| Crystal | Symmetry | Case | Functional | Result | measured |
|---|---|---|---|---|---|
| Fe4MgO5 | P-1 | - | r²SCAN+U | bulk modulus 170 GPa | Mg0.2Fe0.8O (alloy, NaCl-type cubic, Fm-3m): bulk modulus = 148 GPa (300 K, hydrostatic static compression) |
| Y3BaK3Te7 | P3m1 | - | r²SCAN | formation energy -1.68 eV/atom | - |
| MoCaNa2O4 | Pmn21 | - | r²SCAN | volume 14.4 Å³/atom | - |
| Ir2TiO6 | Cmmm | - | r²SCAN | volume 10.6 Å³/atom | - |
| V3BC2 | Pmma | - | r²SCAN | volume 9.2 Å³/atom | - |
| ZnLiSb | F-43m | - | r²SCAN+rVV10 | formation energy -0.44 eV/atom | - |
| CoCaSrN2 | C2/m | - | HSE | computed band gap 1.85 eV | - |
| IrTeO6 | R-3 | - | r²SCAN | bulk modulus 113 GPa | - |
| AgFe2Ge | P-3 | - | r²SCAN | volume 14.1 Å³/atom | - |
| ZrInTbS5 | Pnma | nonmagnetic calculation | r²SCAN+rVV10 | volume 19.8 Å³/atom | - |
| MoWS8 | P1 | - | r²SCAN+rVV10 | volume 23.1 Å³/atom | - |
| MoTe | P63/m | - | r²SCAN+rVV10 | volume 27.2 Å³/atom | - |